We ran PET-OMAD-S (machine-learned potential) on GaPt2Hf [#194] (+1.5% biaxial strain parallel to (11-20)) and found that its cell volume per atom is 17.0 Å3/atom.

When SrSb2SnO6 [#146] is calculated with LDA, the average electron effective mass is 0.88 m_e.

We ran GGA-PBEsol on Ti3TaSi4 [#6] (remark: without LO-TO splitting) and found that its ω_max(Γ) is 467 cm^-1.

We ran optB86b-vdW on Sc2SbP [#194] and found that its cell volume per atom is 21.6 Å3/atom.

We ran TM on Sn2TiZr5 [#139] and found that its cell volume per atom is 21.2 Å3/atom.

We ran HSE on Zn2Cd2SnTe5 [#160] and found that its calculated band gap is 1.20 eV.

We ran GGA-PBEsol on Li2Tl2STe3 [C2] (+1% biaxial strain in the (001) plane, other dimensions held) and found that its strain energy is 1.167 meV per atom and its mean biaxial stress (tension positive) is 0.602 GPa.

When Al2SSe2 [#109] is calculated with r²SCAN, the static relative permittivity is 6.5.

We ran GGA-PBEsol on CuCa3Sr [#221] and found that its resistivity ρ at 300 K is 17.4 micro-ohm cm.

We ran rSCAN on wurtzite BP [P63mc] (+3% uniaxial strain along [11-20]) and found that its calculated Eg^dir is 2.527 eV. When BP (F-43m) is measured, the smallest direct gap is 4.25 eV (film, photo- and electroreflectance).

When Ba2CaWO6 (barium calcium tungsten oxide) [#12] (uniaxial strain ε = -1% along [001]) is calculated with PET-OMat-S (machine-learned potential), the cell volume per atom is 15.4 Å3/atom. When unstrained Ba2CaWO6 (I4/m) is measured, the volume is 14.81 Å³/atom (diffraction).

When Zn2Si2PAs3 [#5] (+2% biaxial strain parallel to (001)) is calculated with HSE, the calculated band gap is 1.71 eV.

We ran GGA-PBEsol on SnCr2 [#139] and found that its formation enthalpy is 0.26 eV/atom.

We ran HSE on Al4CuRu [#156] (remark: doubtful: it includes the strain energy of another functional's geometry) and found that its formation enthalpy is -0.02 eV/atom.

We ran GGA-PBEsol on Lu2SiSe [#123] and found that its Debye temperature (elastic) is 282.8 K.

We ran HSE on Zn4BeS2Se3 [#160] and found that its cell volume per atom is 20.7 Å3/atom.